crystal & symmetry & system & functional & remark & result & measured \\
\hline
Sc$_{4}$Al$_{3}$N$_{7}$ & Cm, #8 & neutral V$_{\mathrm{Al}}$ defect (site 3 of 3), 42-atom supercell & hybrid DFT (HSE06) & doubtful: the moment doesn't fit the electron count, so bands are partly filled on this k-mesh & calculated maximum bandgap in the neighbourhood of the Fermi energy 0.799 eV; calculated E$_{gap}$ (HOMO-LUMO) 0.000 eV; total spin magnetic moment of the cell 1.75 μB; largest local magnetic moment (spin contribution) 0.422 μB & - \\
ordered Hf$_{0.6}$Ti$_{0.4}$SSe & Cm, #8 & atomically thin sheet, 1 ML & r2SCAN+D3(BJ) & - & E$_{vac}$ − E$_{VBM}$ 5.87 eV & - \\
ordered HfS$_{1.6}$Se$_{0.4}$ & C2/m, #12 & - & rVV10 & - & calculated band-gap energy 0.85 eV & HfS1.6Se0.4 (alloy, P-3m1): band gap 1.73 eV (300 K, optical absorption edge) \\
FeCoPt & P-6m2, #187 & - & DFT-PBEsol & without LO-TO splitting & highest-frequency Γ mode without LO–TO splitting 292 cm⁻¹ & - \\
Ga$_{2}$Si$_{2}$O$_{7}$(010) surface & P2$_{1}$/c, #14 & 9.4 Å thick film & DFT-PBEsol & - & EA 5.16 eV & - \\
Zr$_{4}$WZn$_{3}$ & P4/mmm, #123 & Al$_{\mathrm{Zn}}$ defect (next to 1 W, 5 Zn and 8 Zr), 1 of 12 replaced & r2SCAN+rVV10 & - & N(E) within ~0.4 eV of E$_{F}$ 0.633 states/eV per atom & - \\
Rh$_{2}$Cu$_{2}$Zn$_{3}$ & R-3m, #166 & - & PET-OMat-S (machine-learned potential) & - & elastic constant C$_{44}$ 26.65 GPa; polycrystalline Poisson's ratio ν (Hill average) 0.386 & - \\
Au$_{3}$Cu$_{3}$Ga & P6$_{3}$/m, #176 & - & DFT-PBEsol & - & bulk modulus 159 GPa & - \\
ordered Sr$_{0.5}$Ca$_{0.5}$PtAl$_{3}$ & Amm2, #38 & - & hybrid DFT (HSE06) & - & speed of sound (longitudinal, polycrystalline) 4.836 km/s; aggregate shear-wave velocity V$_{S}$ 2.565 km/s; θ$_{D}$ from elastic constants 313.1 K & - \\
Li$_{3}$SrTa$_{4}$O$_{12}$ & Im-3, #204 & Au$_{\mathrm{Li}}$ defect, 1 of 6 replaced & DFT-PBEsol & - & substitutional energy 5.33 eV & - \\
Mg3Pd & P63/mmc & (11-20) surface, 9.2 Å film & SCAN+rVV10 & doubtful: it includes the strain energy of another functional's geometry & surface energy 1.08 J m-2 & - \\
Zr3Hf3Ge2P & P-62m & - & PET-OMAD-S (machine-learned potential) & - & bulk modulus 127 GPa & - \\